First-principles data

[TM] (001)-oriented NbPtGe surface in Pnma, no. 62, thickness t = 15.0 Å: calculated E_gap = 0.00 eV [expt.: bulk NbPtGe (Pnma): band gap 0 eV (metallic, no gap)]
[HSE06] CoAu3Al6 in P3m1, (11-20) surface, 4.2 Å film: E_vac − E_F = 4.55 eV
[r²SCAN+SOC] In3NAsSb in Imm2, no. 44, S(N) center, sublattice concentration 1/5: D(E) averaged from about 0.4 eV below to about 0.4 eV above E_F = 0.135 states/eV per atom
[r²SCAN+rVV10] V3Ru3Ga2 in R3m (remark: doubtful: it includes the strain energy of another functional's geometry): formation enthalpy = -0.44 eV atom⁻¹
[HSE12] ScRhCoIn in F-43m, no. 216, Va(Co)^{0} center, supercell of 32 atoms: D(E) averaged from about 0.4 eV below to about 0.4 eV above E_F = 0.225 states/eV per atom
[r2SCAN] PtPd4Ni4 in I4/mmm, (100) surface, 8.0 Å film: D(E) averaged from about 0.2 eV below to about 0.2 eV above E_F = 0.886 states/eV per atom, spin polarization ratio near the Fermi energy = -67.32 %, largest single-site spin moment (m_max) = 1.046 μ_B
[r2SCAN] (110)-oriented Hf2MoPtSi2 surface in Pmn2_1, no. 31, thickness t = 9.7 Å: D(E) averaged from about 0.2 eV below to about 0.2 eV above E_F = 0.691 states/eV per atom
[HSE06] (110)-oriented Ba2Ta2O7 surface in C2/m, no. 12, thickness t = 18.6 Å: CBM depth below vacuum = 1.68 eV
[HSE06+D3(BJ)] Sn2ZnO3 in Pmn21, sheet, 1 layer: CBM depth below vacuum = 2.73 eV
[WC] Ge5Si2C in Cmm2, no. 35: calculated E_gap = 0.00 eV
[PBEsol] Ti3Au5 in P4/mmm: average volume per atom = 16.5 Å^3/atom
[HISS] (001)-oriented Ti2Nb surface in I4/mmm, no. 139, thickness t = 17.5 Å: calculated E_gap = 0.00 eV [expt.: bulk Ti2Nb (phase not stated): band gap 0 eV (a metal, no gap)]